DFT results

HSE06 predicts that Mg1 Pd6 Zn5 in Cmmm has a density of states within about 0.4 eV of the Fermi level of 0.203 states/eV per atom.
HSE12 predicts that As4 Ga2 Mg1 Si1 in I-42m has a calculated band gap of 1.85 eV.
Measurements on Mg2SiO4 (forsterite, Pnma) find an optical gap of 7.5 eV (single crystal, onset of absorption, possibly excitonic, band gap may be higher, optical transmission). LDA gives Mg2SiO4 in Cmc21 a calculated widest gap near the Fermi level of 4.769 eV and a calculated gap between filled and empty levels of 4.769 eV.
PBEsol predicts that the neutral Vac_Ti defect (13-fold site) in Sb2 Ti6 V1 in P-62m (27-atom supercell, referenced to the pure elements) has a formation energy of 2.36 eV.
vdW-DF2 gives the Bi_Mn defect in In2 Mn1 S2 Se2 in Cm (site fraction 1/4) (remark: doubtful: it includes the strain energy of another functional's geometry) a substitution energy of 0.68 eV.
HSE06 predicts that the neutral V_Cd defect (next to 4 S) in Cd3 S2 Te1 in P3m1 (supercell of 24 atoms) has a calculated widest gap near the Fermi level of 1.461 eV and a calculated gap between filled and empty levels of 0.000 eV.
Measurements on Cd1 I2 (P63mc) find a smallest direct gap of 3.8 eV (at an unstated temperature, by optical reflectivity, on a single crystal). HSE06+D3 predicts that a 2D sheet of Cd1 I2 in R-3m (N = 2 layers) has a calculated smallest direct gap of 3.559 eV.
AM05 predicts that Mg5HfAg4 in P4/mmm has a density of states within about 0.4 eV of the Fermi level of 0.452 states/eV per atom.
LDA predicts that a neutral Ti vacancy (site 1 of 2) in SrCaTi2N4 in P4mm (32-atom cell) (remark: doubtful: the moment doesn't fit the electron count, so bands are partly filled on this k-mesh) has a net spin moment of the cell of 3.111 μB and a largest spin moment on one atom of 0.938 μB.
r2SCAN gives the Be_Sb defect (site 2 of 3) in Sb1 Te1 in P-3m1 (site fraction 1/18) (remark: doubtful: it includes the strain energy of another functional's geometry) a substitution energy of 0.13 eV.
PBEsol predicts that Cs2NaFeCl6 double perovskite (110) in Fm-3m (d_slab = 14.5 Å) has an ionization energy of 5.96 eV.
r2SCAN+D3(BJ) gives Ba1 S1 Se1 in P21/m a volume of 30.2 Å³ per atom.
HISS gives As1 Cr1 Te1 (001) in P213 (d_slab = 6.3 Å) a largest spin moment on one atom of 3.392 μB.
PBEsol predicts that a film with its surfaces parallel to the (100) planes of Ir3 Ni1 (~8 Å thick) has a lattice constant a of 3.743 Å, a lattice constant b of 7.555 Å, a mean distance to the nearest neighbour of 2.572 Å and a height between the outermost atoms of 5.505 Å.
r2SCAN gives Ge4 In1 Pd3 Sr2 in C222 a lattice constant a of 6.181 Å, a lattice constant b of 6.207 Å and a lattice constant c of 10.78 Å.
rMS-RPBEl predicts that the neutral V_As defect in As2 Na1 O7 Sc1 in C2 (33-atom supercell, referenced to the pure elements) (remark: doubtful: it includes the strain energy of another functional's geometry) has a formation energy of 8.04 eV.
PBEsol gives the Fe_Pt defect in Ir3 Pt1 in P4/mmm (site fraction 1/8) a density of states within about 0.4 eV of the Fermi level of 1.019 states/eV per atom, a spin polarisation near the Fermi level of 1.46 %, a net spin moment of the cell of 2.999 μB and a largest spin moment on one atom of 2.831 μB.
MACE-MPA-0+D3(BJ) (machine-learned potential) gives the I_S defect (site 2 of 3) in ordered ReS1.5Te0.5 in P-1 (site fraction 1/18) a substitution energy of 1.61 eV.
HSE06 predicts that ordered Mg0.75Cd0.25O in Pmn21 has a calculated widest gap near the Fermi level of 3.742 eV and a calculated gap between filled and empty levels of 3.742 eV.
LDA gives Zr3Co2Cu3 in P-62m a calculated band gap of 0.00 eV.
HSE06 gives the neutral V_O defect (next to 2 Ti) in O9 Sr3 Ta1 Ti2 in P-3m1 (30-atom supercell, referenced to the pure elements) (remark: doubtful: it includes the strain energy of another functional's geometry) a formation energy of 6.42 eV.
AM05 predicts that Al4 Ir2 Ni1 Ru1 in P4mm has a density of states within about 0.4 eV of the Fermi level of 0.275 states/eV per atom.
MACE-MPA-0 (machine-learned potential) gives the neutral Se_Bi defect in Bi1 K1 P2 Se6 in P21 (40-atom supercell, referenced to the pure elements) a formation energy of 1.69 eV.
r2SCAN gives a neutral Ti vacancy (next to 8 Ti and 4 Zn) in Ti4Zn in I4/mmm (25-atom cell, Ti-rich) a formation energy of 2.07 eV.